DFT results

DFT (PBE) run on WGa₃ (I4/mmm) finished: heat of formation = 0.2 eV per atom
DFT-LDA run on YSc6GaN8 (Pm) finished: heat of formation = -2.0 eV per atom
DFT-LDA run on In₂NP (P3̄m1) finished: density of states within about 0.2 eV of the Fermi energy = 0.379 states/eV per atom, Fermi velocity averaged over the Fermi surface = 7.166 10⁵ m/s
PET-OMAD-S (machine-learned potential) run on NbMo₂ (P3̄m1) finished: lowest zone-center optical phonon frequency (negative if imaginary) = 189.4 cm-1
DFT (PBE) run on SrPbTi2O6 (I4mm), +1.5% uniaxial strain along [100] finished: calculated bandgap energy = 2.1 eV [measured: Pb0.5Sr0.5TiO3 (alloy): optical gap = 3.55 eV (film)]
MACE-MPA-0 (machine-learned potential) run on ZnTe (F-43m), -3% uniaxial strain along [110] finished: atomic volume = 29 Å³/atom [measured: unstrained ZnTe (F-43m): volume = 28.08 Å³/atom (diffraction)]
DFT (PBEsol) run on ordered PbS₀.₅Se₀.₅ (R3̄m) finished: lattice parameter along the a axis = 4.246 Å, unit-cell edge length c = 20.79 Å, D_calc = 8.063 g/cm³, average nearest-neighbor distance ⟨dNN⟩ = 2.983 Å, shortest S–X distance (X in the first shell) = 2.963 Å, longest S–neighbour distance in the first coordination sphere = 2.963 Å
DFT (PBE) run on tetragonal WSi₂, -1.2% strain applied along the [001] axis finished: atomic volume = 14 Å³/atom [measured: unstrained WSi2 (I4/mmm): volume = 13.48 Å³/atom (diffraction)]
r2SCAN meta-GGA run on TiSiO₄ (Pmc2₁) (remark: doubtful) finished: harmonic mean of the directional hole effective masses = 1.661 m_0
DFT-LDA run on rock-salt InAs (Fm-3m) finished: density of states within about 0.2 eV of the Fermi energy = 0.570 states/eV per atom, Fermi velocity averaged over the Fermi surface = 8.597 10⁵ m/s
PW91 run on ZrHfO4 (P21) (remark: doubtful: it includes the strain energy of another functional's geometry) finished: heat of formation = -3.6 eV per atom
DFT (PBE) run on InBNAs (R3m) finished: D_calc = 5.810 g/cm³, average nearest-neighbor distance ⟨dNN⟩ = 1.849 Å, lattice parameter along the a axis = 3.497 Å, unit-cell edge length c = 17.38 Å, mean distance between the arsenic site and the 3 closest atoms = 2.162 Å
PET-OMAD-S (machine-learned potential) run on HfZr₂N₃ (Cm), +2.4% [001] uniaxial strain, lateral dimensions fixed finished: energy difference ΔE with respect to the unstrained lattice = 8.017 meV per atom, uniaxial stress (+ tensile, − compressive) = 8.827 GPa
DFT (PBE) run on ScGaO₃ (C2/m) finished: D_calc = 4.433 g/cm³, average nearest-neighbor distance ⟨dNN⟩ = 1.909 Å, lattice parameter along the a axis = 12.97 Å, lattice constant b = 3.198 Å, unit-cell edge length c = 6.013 Å, cell angle beta (conventional cell) = 102.4 deg
GFN1-xTB (tight binding) run on zinc-blende Si₀.₅Ge₀.₅, (110) in-plane biaxial strain of +2.4% finished: atomic volume = 24 Å³/atom
DFT-LDA run on CdSn₂ZnO₄ (Imm2), pressure: 6 GPa finished: calculated minimum vertical band gap = 0.934 eV
r2SCAN meta-GGA run on La₂PbHfO₆ (R3̄), pressure: 1.5 GPa finished: calculated minimum vertical band gap = 2.873 eV
mBJ run on Zr3GeO8 (Pmmm), on the lattice of Sn3GeO8 finished: calculated bandgap energy = 3.1 eV
rigid-ion Morse (force field) run on MgCoO₂ (P3m1) (remark: not the ground state) finished: atomic volume = 12 Å³/atom
r²SCAN+rVV10 run on Pt₂SSeTe₂ (Pm), (001) in-plane biaxial strain of +1% finished: atomic volume = 22 Å³/atom
PBE0 run on Sc3Al2InN6 (C2/m), +1.5% biaxial strain in the (001) plane finished: calculated bandgap energy = 2.7 eV
vdW-DF-C09 run on Sr₂ZrPbO₆ (P4/m) finished: electron effective mass m* = 0.32 m_0
r2SCAN meta-GGA run on Ir7Pt (Cmmm), +2.4% biaxial strain in the (010) plane finished: longest Pt–neighbour distance in the first coordination sphere = 2.798 Å, strain along the (010) plane normal = -2.007 %
LDA+SOC run on LaScTe₃ (P3m1) finished: harmonic mean of the directional hole effective masses = 0.747 m_0